Sn₃GeSi₂N₈ (space group Pm), under biaxial strain of +0.8% in the (010) plane by PBE0@PBE => computed smallest direct gap 3.029 eV
gallium monophosphide (GaP) (space group R3̄m), under biaxial strain of -1% in the (112̄0) plane by AM05 => computed smallest direct gap 1.152 eV; vs lab value: unstrained GaP (F-43m): smallest direct gap 2.78 eV (E0 end point of the alloy series)
β-trilithium antimonide by DFT-PBEsol => computed smallest direct gap 2.393 eV; vs lab value: Li3Sb (Fm-3m): smallest direct gap 3.1 eV (film, optical)
AlScBi₂O₆ (space group P4/mmm) by DFT-PBE => computed smallest direct gap 1.058 eV
orthorhombic caesium lead bromide by HSE06@PBE => computed smallest direct gap 2.702 eV
HfSSe (space group P3m1) by HSEsol => computed smallest direct gap 2.316 eV
HInO2 (space group Pmn21), -3.6% biaxial strain in the (001) plane by PBE0@PBE => computed smallest direct gap 4.148 eV; vs lab value: HInO2 (Pmn21): optical gap 3.7 eV (at an unstated temperature, by diffuse reflectance, on a powder)
KLaTi2O6 (space group Pmm2) by DFT (r2SCAN) => computed smallest direct gap 2.453 eV
ZnSnO₂ (space group Aem2) by HSE06@PBE => computed smallest direct gap 2.821 eV
NbTaKNaO₆ (space group R3) by DFT (LDA) => computed smallest direct gap 2.268 eV
GeSi₅ (space group I4̄m2), under biaxial strain of -0.5% in the (110) plane by GFN1-xTB (tight binding) => computed smallest direct gap 0.444 eV
Zn₂CdO₃ (space group P6₃mc), uniaxial strain ε = +2.4% along [0001] by DFT-PBE (remark: doubtful: the gap is so narrow that the bands may be crossed or inverted) => computed smallest direct gap 0.131 eV
Ca₂Rb₂Cl₅Br (space group Cmmm) by rev-vdW-DF2 => computed smallest direct gap 4.541 eV
MoWS₄, two-dimensional crystal, -1% in-plane uniaxial strain perpendicular to the shortest lattice vector by MS2 => computed smallest direct gap 1.748 eV
wurtzite carborundum by GFN1-xTB (tight binding) => computed smallest direct gap 4.221 eV; vs lab value: SiC (cubic, F-43m): smallest direct gap 6.0 eV (300 K)
Ti₂Si₃C₅ (space group P3m1) by WC => computed smallest direct gap 1.196 eV